compound  space group  system  theory  remark  result  lab value
Ir2B  P63/mmc  -  rev-vdW-DF2  -  magnetic moment 0.00 μB per atom  -
AuIrTi₆  Pm-3  (211)-oriented surface  r²SCAN  -  work function 3.69 eV  -
AlZnSbTe  Pca2₁  -  r²SCAN  -  K0 51 GPa  -
antipolar orthorhombic zirconia  -  -  HSE06+D3  -  calculated band-gap energy 5.50 eV  ZrO2 (P21/c): band gap 5.5 eV
InAuZr  F-43m  -  HSE06  -  calculated minimum vertical gap between the valence and conduction bands 0.89 eV; crystal density 9.94 g cm⁻³; formation energy with respect to competing phases -63 meV/atom  -
Ta₃SiC  Cmcm  (130)-oriented surface  r²SCAN  -  surface energy γ 1.89 J m⁻²  -
AlFe₄  I4/m  (110)-oriented surface  r²SCAN  -  surface energy γ 2.39 J m⁻²  -
TiVC  I-42d  -  r²SCAN  -  cell volume per atom 12.0 Å3/atom  -
CrFeMgO₄  Imma  -  Boltzmann equation in r2SCAN+U  without scattering by spins  ratio of κph along the most conductive direction to that along the least conductive (300 K, Boltzmann equation, r²SCAN+U) 1.11; lowest directional κL at 300 K (r2SCAN+U, phonon BTE) 30.73 W/(m K); isotropically averaged lattice contribution to the thermal conductivity at 300 K (DFT+U, r2SCAN functional) 32.11 W/(m K)  -
BaPd2S4  P21/m  -  HSE06  -  formation enthalpy -1.02 eV per atom  -
BiInSe3  R3m  temperature: 300, grain: 20, mass of: Bi, mass: 74.9  Boltzmann equation in r2SCAN+rVV10, with Bi's mass set to 74.9  -  share of κ_lat due to interband phonon tunnelling at 300 K (r2SCAN, Boltzmann equation, mass substitution on one element) 12.13 %; four-phonon contribution to the total scattering rate of heat-carrying phonons at 300 K with one element's mass modified (BTE, r2SCAN) 13.0 %; phonon mean free path at 50% cumulative lattice thermal conductivity at 300 K (BTE, r2SCAN, one element's mass changed) 12.2 nm; κph,a (300 K, r2SCAN BTE, modified mass for one atomic species) 1.35 W/(m K); b-axis lattice thermal conductivity at 300 K (BTE, r2SCAN) with the atomic mass of one element changed 1.35 W/(m K); phonon thermal conductivity in the c direction at 300 K from the BTE with r2SCAN force constants and one element assigned a different mass 0.54 W/(m K)  -
Ti5GeSi2  I4/mcm  -  r²SCAN  -  cell volume per atom 15.6 Å3/atom  -